{"compound": "NbV₂MoO₆", "space_group": "#146", "method": "PBEsol", "remark": "doubtful", "largest local spin magnetic moment μ_spin [Bohr magnetons]": 1.566}
{"compound": "CrNbF₆", "space_group": "#139", "system": "+4.5% isotropic strain within the (001) plane", "method": "r2SCAN", "largest local spin magnetic moment μ_spin [Bohr magnetons]": 3.760, "energy relative to the unstrained structure [meV/atom]": 44.47, "mean in-plane stress σ_∥ (positive = tensile) [GPa]": 8.642}
{"compound": "HfVO₄", "space_group": "#7", "method": "PBE", "largest local spin magnetic moment μ_spin [Bohr magnetons]": 0.801}
{"compound": "Cs₄K₂Mn₂O₅", "space_group": "#12", "method": "r2SCAN", "largest local spin magnetic moment μ_spin [Bohr magnetons]": 4.250}
{"compound": "lithium manganese phosphate", "space_group": "#148", "experiment": "LiMnPO4 (olivine, Pnma): ordered moment 5.2 μB (for Mn, neutron diffraction)", "method": "PBE", "remark": "not the ground state", "largest local spin magnetic moment μ_spin [Bohr magnetons]": 4.487, "structural energy difference relative to the Pnma form [meV/atom]": 71.93}
{"compound": "NaFeTi2O6", "space_group": "P4mm", "method": "r2SCAN", "largest local spin magnetic moment μ_spin [Bohr magnetons]": 4.010}
{"compound": "BaInCoO₄", "space_group": "#19", "method": "PBE+U", "largest local spin magnetic moment μ_spin [Bohr magnetons]": 2.980}
{"compound": "MoZrTaSe₆", "system": "sheet", "method": "LDA", "largest local spin magnetic moment μ_spin [Bohr magnetons]": 0.005}
{"compound": "MnAlF₅", "space_group": "#63", "system": "collinear AFM, moments changing sign from one (001) plane to the next", "experiment": "MnAlF5 (phase not stated): ordered moment 4.05 μB (for Mn, 1.2 K)", "method": "mBJ", "largest local spin magnetic moment μ_spin [Bohr magnetons]": 4.697}
{"compound": "SrZrFe₄", "space_group": "#216", "system": "at 12 gigapascals", "method": "PBE", "largest local spin magnetic moment μ_spin [Bohr magnetons]": 1.885}
{"compound": "Li₂Ni₂SeO₆", "space_group": "#12", "method": "r2SCAN", "largest local spin magnetic moment μ_spin [Bohr magnetons]": 1.650}
{"compound": "Ru₃HgC", "space_group": "#221", "system": "ε_[110] = -3%, uniaxial", "method": "PBEsol", "remark": "doubtful", "largest local spin magnetic moment μ_spin [Bohr magnetons]": 0.001, "degree of spin polarisation around E_F [%]": -4.96}
{"compound": "KTi₂TaO₆", "space_group": "#99", "method": "PBE", "remark": "not the ground state; doubtful", "largest local spin magnetic moment μ_spin [Bohr magnetons]": 1.225}
{"compound": "TlMnO₂F₂", "space_group": "#15", "method": "r2SCAN", "largest local spin magnetic moment μ_spin [Bohr magnetons]": 3.790}
{"compound": "H₄CuO₂Cl₂", "space_group": "#12", "method": "rSCAN", "remark": "not the ground state", "largest local spin magnetic moment μ_spin [Bohr magnetons]": 0.678}
{"compound": "LiCrOS", "space_group": "#156", "method": "r2SCAN", "remark": "not the ground state", "largest local spin magnetic moment μ_spin [Bohr magnetons]": 2.499}
{"compound": "Fe₆PdNi", "space_group": "#123", "system": "-3% isotropic strain within the (001) plane", "method": "PBEsol", "largest local spin magnetic moment μ_spin [Bohr magnetons]": 2.680, "energy relative to the unstrained structure [meV/atom]": 2.634, "mean in-plane stress σ_∥ (positive = tensile) [GPa]": -0.702}
{"compound": "ETO", "space_group": "#221", "method": "PW91", "largest local spin magnetic moment μ_spin [Bohr magnetons]": 6.878}
{"compound": "AgCrO2", "space_group": "C2/m", "system": "-0.75% biaxial strain in the (010) plane", "method": "PBEsol", "largest local spin magnetic moment μ_spin [Bohr magnetons]": 2.639, "energy relative to the unstrained structure [meV/atom]": 1.587, "mean in-plane stress σ_∥ (positive = tensile) [GPa]": -2.688}
{"compound": "triiron tetraselenide", "space_group": "#12", "system": "collinear AFM, moments changing sign from one (010) plane to the next", "experiment": "Fe3Se4 (monoclinic, pseudo NiAs type, C2/m): ordered moment 2.89 μB (powder, for Fe, 4.2 K, Fe(1) site, 2(c), neutron diffraction)", "method": "PBEsol", "remark": "doubtful", "largest local spin magnetic moment μ_spin [Bohr magnetons]": 0.009}
{"compound": "EuZn₂Ge₂", "space_group": "#129", "method": "PBEsol", "largest local spin magnetic moment μ_spin [Bohr magnetons]": 6.547}
{"compound": "cuprous chromite", "space_group": "#12", "system": "-0.5% isotropic strain within the (001) plane", "experiment": "unstrained CuCrO2 (R-3m): ordered moment 2.8 μB (single crystal, for Cr, 5 K, neutron diffraction)", "method": "PBEsol", "largest local spin magnetic moment μ_spin [Bohr magnetons]": 2.646, "energy relative to the unstrained structure [meV/atom]": 0.383, "mean in-plane stress σ_∥ (positive = tensile) [GPa]": -0.987}
{"compound": "NaVS₂", "space_group": "#166", "system": "at the lattice parameters of NaVSe₂", "method": "r2SCAN", "largest local spin magnetic moment μ_spin [Bohr magnetons]": 1.903}
{"compound": "La₃FeAl₂O₉", "space_group": "#123", "method": "vdW-DF", "remark": "doubtful", "largest local spin magnetic moment μ_spin [Bohr magnetons]": 2.091}
{"compound": "CoSn₂P₂O₁₀", "space_group": "#14", "method": "PBE+U", "largest local spin magnetic moment μ_spin [Bohr magnetons]": 2.740}
{"compound": "manganese bromide", "system": "sheet, both in-plane lattice constants changed by +0.5%", "method": "r2SCAN", "largest local spin magnetic moment μ_spin [Bohr magnetons]": 4.528, "energy relative to the unstrained structure [meV/atom]": 0.306, "average in-plane stress (tensile positive) [N/m]": 0.225}
{"compound": "CoZnO3", "space_group": "R-3", "method": "PBEsol", "largest local spin magnetic moment μ_spin [Bohr magnetons]": 0.656}
{"compound": "MnTiO2Br2", "space_group": "Pmm2", "system": "+1% uniaxial strain along [100]", "method": "LDA", "largest local spin magnetic moment μ_spin [Bohr magnetons]": 4.567, "energy relative to the unstrained structure [meV/atom]": 0.740, "axial stress under uniaxial loading (tensile positive) [GPa]": 1.342}
{"compound": "copper cobalt tin sulfide", "space_group": "#42", "system": "-1% isotropic strain within the (001) plane", "method": "SCAN", "largest local spin magnetic moment μ_spin [Bohr magnetons]": 2.203}
{"compound": "FeZnSSe", "space_group": "#8", "method": "PBE", "largest local spin magnetic moment μ_spin [Bohr magnetons]": 3.103}
{"compound": "manganese(III) chloride", "space_group": "#146", "method": "rVV10", "largest local spin magnetic moment μ_spin [Bohr magnetons]": 4.110}
{"compound": "Mg₃MnO₄", "space_group": "#221", "system": "+1% isotropic strain within the (001) plane", "method": "PBEsol", "largest local spin magnetic moment μ_spin [Bohr magnetons]": 4.254, "energy relative to the unstrained structure [meV/atom]": 1.496, "mean in-plane stress σ_∥ (positive = tensile) [GPa]": 2.689}